Calculated properties

| compound | space group | case | measured | method | remark | result |
|---|---|---|---|---|---|---|
| tetragonal Co8Al | I4/mmm | (001) slab, 5.2 Å thick film | - | DFT-HSE06 | doubtful: the cells may be in different spin or electronic states, so their differences needn't come from the stated change | mean density of states in a window of roughly ±0.2 eV centred on EF 0.185 states/eV per atom; near-EF spin polarization 73.20 %; maximum local spin moment 2.152 μB |
| alpha′-Ag3In | Pm-3m | - | volume = 17.79 Å³/atom (diffraction) | PET-MAD-S 1.6 (machine-learned potential) | - | volume 18.4 A^3/atom |
| hexagonal Co3Pd | P-6m2 | - | - | DFT-PBEsol | - | volume 11.6 A^3/atom |
| monoclinic In3Ga2PAs4 | Cm | - | - | DFT-HSE06 | - | calculated widest band gap in the vicinity of the Fermi level 0.818 eV; calculated energy gap between occupied and unoccupied states 0.818 eV |